formula & space group & case & theory & remark & result & experiment \\
\hline
Cu3Ga2Sb & P4/mmm & - & r²SCAN & - & density of states within about 0.2 eV of the Fermi energy 0.378 states/eV per atom & - \\
AgPt₅Si & P4/mmm, No. 123 & - & r²SCAN & - & density of states within about 0.2 eV of the Fermi energy 0.693 states/eV per atom; G_H 63.23 GPa; aggregate Young's modulus Y (VRH) 172.9 GPa; single-crystal elastic constant C11 284.8 GPa; single-crystal elastic constant C12 212.8 GPa; single-crystal elastic constant C13 170.7 GPa & - \\
FeMn₃Pd₂ & P4/mmm, No. 123 & - & MACE-MPA-0 (machine-learned potential) & - & single-crystal elastic constant C44 92.39 GPa; Poisson's ratio (Hill) 0.305; longitudinal acoustic velocity (polycrystalline average) 5.062 km s⁻¹; aggregate shear-wave velocity V_S 2.683 km s⁻¹; Debye temperature (elastic) 370.4 K & - \\
Mn₈N & Fm3̄m, No. 225 & - & r²SCAN & doubtful & magnetic moment per atom 1.18 μ_B/atom & - \\
Pu2O2S & P-3m1 & +2.4% uniaxial strain along [0001] & MACE-MPA-0 (machine-learned potential) & - & average volume per atom 17.5 Å3/atom & unstrained Pu2O2S (P-3m1): volume = 18.13 Å³/atom (diffraction) \\
Al₂MnNbPt₄ & P4/mmm, No. 123 & on the lattice of CrMnPt4Al2 & r²SCAN & - & density of states within about 0.4 eV of the Fermi energy 0.685 states/eV per atom; largest local magnetic moment (spin contribution) 3.860 μ_B & - \\
O₃SrTa & Pm3̄m, No. 221 & on the lattice of SrVO3 & rMS-RPBEl & - & density of states within about 0.2 eV of the Fermi energy 0.189 states/eV per atom & - \\
Al₂K₂S₃Te & C2, No. 5 & - & PET-OMat-S (machine-learned potential) & - & lowest zone-center optical phonon frequency (negative if imaginary) 49.32 cm^-1 & - \\
O₆SbScZn₂ & R3, No. 146 & - & PBEsol & - & hole conductivity effective mass (directional harmonic mean) 3.606 m_e; G_H 77.72 GPa; aggregate Young's modulus Y (VRH) 204.3 GPa; single-crystal elastic constant C11 311.8 GPa; single-crystal elastic constant C12 149.7 GPa & - \\
PbYZn & P6₃/mmc, No. 194 & -0.75% biaxial strain in the (11-20) plane & PBEsol & - & calculated electronic band gap 0.00 eV & - \\
Ta5VRhSb & Pmm2 & - & r²SCAN & - & bulk modulus 203 GPa & - \\
Ag₁₃In₃ & Amm2, No. 38 & +2% uniaxial strain along [100] & PBEsol & - & density of states within about 0.4 eV of the Fermi energy 0.289 states/eV per atom; ΔE vs. the undeformed cell 1.674 meV per atom; σ (uniaxial, tension positive) 0.957 GPa & - \\
oxygen (O) & C2/m, No. 12 & at 4.5 GPa & PBEsol+D3(BJ) & doubtful & electron effective mass m* 1.23 m_e & - \\
C₅H₄N₂O₃Se₂ & P1̄, No. 2 & on the lattice of C5H4N2O3S2 & r2SCAN+D3(BJ) & - & average distance from each atom to its closest neighbor 1.249 Å; avg. NN distance at the Se site (2 neighbors) 1.893 Å & - \\
AgAu₃Sn & C2/c, No. 15 & - & PBEsol & without LO-TO splitting & top zone-centre optical mode 145 cm^-1 & - \\
BeCl₆GeKNa & R3, No. 146 & - & r²SCAN & - & calculated E_g (direct) 4.740 eV & - \\
TaMoIr2Co4 & Cmmm & +1.5% uniaxial strain along [001], other dimensions held & r²SCAN & - & magnetic moment per atom 0.30 μ_B/atom & - \\
OTi₃ & R32, No. 155 & at 8 GPa & r²SCAN & - & lattice parameter along the a axis 5.061 Å; c 28.21 Å; crystallographic density D_x 5.082 g/cc; average distance from each atom to its closest neighbor 2.045 Å; min. O–1NN distance 2.044 Å; first-shell O bond distance (max.) 2.049 Å & - \\
Au₂BaF₁₂ & P4̄m2, No. 115 & - & SG4 & doubtful: it includes the strain energy of another functional's geometry & E_form -1.50 eV per atom & - \\
Au₂NiSn & P4/nmm, No. 129 & - & HSE12 & doubtful: it relaxed to a cell whose proportions differ from the given one's by over 8% & average volume per atom 16.5 Å3/atom & - \\
CdSeSi & P3m1, No. 156 & at 1 GPa & PBEsol & - & calculated electronic band gap 0.00 eV & - \\
strontium dioxide (SrO₂) & I4/mmm, No. 139 & at 9 GPa & MVS & - & hole conductivity effective mass (directional harmonic mean) 2.234 m_e & - \\
S₂Sb₂Se & - & sheet, +1.5% biaxial strain in its plane & r²SCAN & - & average distance from each atom to its closest neighbor 2.524 Å; thickness excluding van der Waals radii 5.108 Å; min. Sb–1NN distance 2.418 Å; first-shell Sb bond distance (max.) 3.269 Å & - \\
Fe₄Mn & C2/m, No. 12 & +2.4% biaxial strain in the (001) plane & r²SCAN & - & calculated electronic band gap 0.00 eV & - \\